Computed values

B1 lithium bromide; B3LYP; bulk modulus 24 GPa [observed: bulk modulus = 23.8 GPa (rocksalt, 293 K)]
O'3-sodium nickel dioxide [C2/m, no. 12]; rev-vdW-DF2, Reuss's bound, as under hydrostatic pressure; bulk modulus 113 GPa [observed: bulk modulus = 119.6 GPa (monoclinic Jahn-Teller distorted layered, 290 K, high-pressure neutron powder diffraction)]
D022 niobium trialuminide; r2SCANh; volume 15.7 Å³ per atom
SrCu2O2 [I41/amd]; BEEF-vdW; energy of formation -1.44 eV per atom
sulvanite copper niobium selenide; r2SCAN+D4; volume 22.2 Å³ per atom
cubic scandium sesquioxide [Ia-3, no. 206]; MS2; lattice constant a 9.835 Å [observed: a = 9.841 Å (powder X-ray diffraction)]
orthorhombic zinc monoantimonide [Pbca, no. 61]; rev-vdW-DF2; isotropic shear modulus 29.0 GPa; isotropic Young's modulus 72.6 GPa; isotropic Poisson's ratio 0.252; elastic constant C11 80.6 GPa; elastic constant C12 29.8 GPa; elastic constant C13 30.1 GPa [observed: shear modulus = 32.16 GPa (single crystal, 300 K, Hill average of ultrasonic elastic constants), Young's modulus = 80.6 GPa (single crystal, 300 K, Hill average of ultrasonic elastic constants), Poisson's ratio = 0.253 (single crystal, 300 K, Hill average of ultrasonic elastic constants)]
cubic caesium calcium chloride; r2SCAN-L; volume 31.1 Å³ per atom
Bi2Fe4O9 [Pbam]; r2SCAN0; volume 13.4 Å³ per atom [observed: volume = 13.34 Å³/atom (diffraction)]
Ga3Sc5 [P63/mcm, no. 193]; vdW-DF3-opt2; lattice constant a 8.037 Å; lattice constant c 5.883 Å [observed: a = 8.067, c = 6.036 Å (Si3Mn5 type)]
hexagonal AlCe3; HSEsol; spin moment of Ce 1.18 μB
calcite-type magnesium carbonate; BLYP; bulk modulus 99 GPa [observed: bulk modulus = 114.7 GPa (Brillouin scattering)]
zinc blende boron monophosphide, on the r2SCAN structure; G0W0@r2SCAN; theoretical least direct gap 4.52 eV [observed: BP (F-43m): smallest direct gap = 4.25 eV (film, photo- and electroreflectance)]
olivine cadmium orthogermanate, on the r2SCAN structure; G0W0@r2SCAN; theoretical least direct gap 3.27 eV
Rb2In2Te6O16 [P-1, no. 2]; HSEsol; volume 17.3 Å³ per atom [observed: volume = 17.27 Å³/atom (298 K, diffraction)]
magnesium dibromide (MgBr2) [P-3m1, no. 164]; r2SCAN0; energy of formation -1.80 eV per atom [observed: formation enthalpy = -1.79 eV/atom (trigonal)]
In2Ag2GeSe6 [Cc, no. 9], on the r2SCAN+rVV10 structure; an optimally tuned hybrid with spin-orbit coupling; theoretical least direct gap 1.68 eV [observed: band gap = 1.62 eV (100 K, optical absorption edge)]
iseite (Mo3Mn2O8); PBEsol; energy of formation -1.84 eV per atom
B2 caesium chloride; PBE; longitudinal speed of sound 2.55 km/s; transverse speed of sound 1.41 km/s; Debye temperature 136 K [observed: longitudinal speed of sound = 2.809 km/s (CsCl type, 298 K, Hill average from single-crystal constants, ultrasonic pulse), transverse speed of sound = 1.585 km/s (CsCl structure, polycrystal, derived from elastic constants and density, VRH average), Debye temperature = 175 K (from measurements near half the Debye temperature)]
corundum-type Mg4Ta2O9 [P-3c1]; BLYP (remark: without LO-TO splitting); top optical phonon 776 cm⁻¹ [observed: highest zone-centre phonon = 823 cm⁻¹ (powder, 84 K, Raman scattering)]
stibnite diantimony trisulfide [Pnma, no. 62]; r2SCAN+rVV10; static permittivity 65.3 [observed: static permittivity = 180 (stibnite, along c, 298 K, eps33, at 1 kHz)]
cubic Laves phase Cr2Nb; r2SCAN+rVV10; elastic constant C33 317 GPa; elastic constant C44 75.5 GPa; elastic constant C66 75.5 GPa
zinc blende beryllium telluride; HSE06 (remark: of the electrons alone, at long wavelengths); refractive index 2.61; birefringence 0.000 [observed: refractive index = 2.65 (at 589 nm)]
yttrium iron garnet (Y3Fe5O12) [Ia-3d, no. 230]; rVV10; energy of formation -2.36 eV per atom [observed: formation enthalpy = -4980 kJ/mol (cubic garnet, powder, 298 K, oxide melt drop solution calorimetry)]